[HSE06] LuNiAl2 (space group Cmcm), (110) surface, 11.1 Å film: vacuum work function = 4.53 eV
[PET-OMAD-S (machine-learned potential)] Ga₆N₃PAs₂ (space group P31m): bulk modulus B = 98 GPa
[HSE06] Pd₆Zn₂B (space group Fm3̄m), (111) surface, film thickness 13.7 Å (remark: doubtful: it includes the strain energy of another functional's geometry): E_surf = 1.24 J/m2
[HSE06] Cu₄ZnSn (space group F4̄3m), point defect As_Sn, 1 out of 4: electronic density of states near the Fermi level (within about 0.4 eV) = 0.190 states/eV per atom
[r²SCAN] Ga₂SSe₂ (space group I4₁md), neutral point defect Vac_Se, 30-atom cell, μi = μi(pure element): formation energy = 2.20 eV
[PBEsol] BaPtSi₃ (space group I4mm), (100) surface, film thickness 11.0 Å: electronic density of states near the Fermi level (within about 0.2 eV) = 0.418 states/eV per atom
[OFR2] NbIr₂ (space group P1̄): electronic density of states near the Fermi level (within about 0.4 eV) = 0.705 states/eV per atom
[optB88-vdW] YAgSe₂ (space group P3̄m1), (112̄0) surface, film thickness 16.1 Å: E_vac − E_CBM = 3.90 eV
[HSE06] FeGe2 (space group I4/mcm), Co substituting for Fe, 1 in 8: electronic density of states near the Fermi level (within about 0.4 eV) = 0.242 states/eV per atom, near-EF spin polarization = 35.75 %, total magnetic moment per cell = 17.58 μB, largest atomic spin magnetic moment = 2.891 μB
[DD-PBE0] WSeS (space group C2/m): calculated electronic band gap = 1.38 eV [experiment: WSeS (P3m1): optical gap 1.84 eV (film, 1 layer, photoluminescence band centre)]
[optB88-vdW] ZrReSe₄ (space group P1̄), neutral point defect Seᵢ, 36 atoms per supercell: electronic density of states near the Fermi level (within about 0.4 eV) = 0.418 states/eV per atom
[rMS-RPBEl] BiRu₃O₆ (space group R3): electronic density of states near the Fermi level (within about 0.4 eV) = 0.628 states/eV per atom
[PET-OMat-S (machine-learned potential)] HfRuPtSi₂ (space group I4̄m2), point defect Co_Pt, 1 out of 5: substitution energy = 0.19 eV
[PBEsol] TaNb14Mo (space group P4/mmm), neutral Mo-on-Nb antisite (site 4 of 5), 32-atom cell: electronic density of states near the Fermi level (within about 0.4 eV) = 1.286 states/eV per atom
[HSE06+D3(BJ)] epsilon-InSe (space group P-6m2), Ag substituting for In (site 1 of 2), 1 in 16: calculated widest gap in the density of states around EF = 0.541 eV [experiment: undoped InSe (P-6m2): band gap 1.31 eV (4 K, near-band-edge photoluminescence peak)]
[HISS] rock-salt MnN (space group Fm-3m) (remark: not the ground state): electronic density of states near the Fermi level (within about 0.4 eV) = 0.213 states/eV per atom, near-EF spin polarization = 99.45 %, largest atomic spin magnetic moment = 3.966 μB [experiment: MnN (theta-MnN, tetragonally distorted NaCl type, I4/mmm): ordered moment 3.3 μB (for Mn, 300 K, neutron powder diffraction)]
[GW (G₀W₀@PBEsol)] CdAlSbTe (space group R3m): calculated widest gap in the density of states around EF = 1.434 eV, calculated energy separation between the highest filled and lowest empty states = 1.434 eV
[r²SCAN] ordered In₀.₅Ga₀.₅S (space group I4/mcm): average volume per atom = 22.9 Å³/atom
[MS-B86bl] ordered Hf₀.₅Ti₁.₅Ga (space group Pmc2₁) (remark: doubtful: it includes the strain energy of another functional's geometry): formation energy per atom = -0.37 eV per atom
[PBEsol] NbW₂Si₆ (space group I4/mmm): bulk modulus B = 216 GPa
[r²SCAN] Tl8S2TeSe (space group P-1): aggregate shear-wave velocity VS = 0.984 km/s, θD^el = 101.5 K
[PBEsol+SOC] CeIrGe₃ (space group I4mm), (100) surface, film thickness 4.4 Å: calculated electronic band gap = 0.00 eV [experiment: bulk CeIrGe3 (I4mm): band gap 0 eV (a metal, no gap)]
[PBEsol] Zr₂Pd₂AlSb (space group I4̄2d): cell length a = 6.233 Å, c = 12.47 Å, crystallographic density Dx = 7.462 g/cm^3, average nearest-neighbor distance ⟨dNN⟩ = 2.662 Å, shortest interatomic distance = 2.643 Å
[HSEsol] Ga₃NPAs (space group Imm2), (010) surface, film thickness 7.4 Å: calculated minimum direct energy gap = 0.732 eV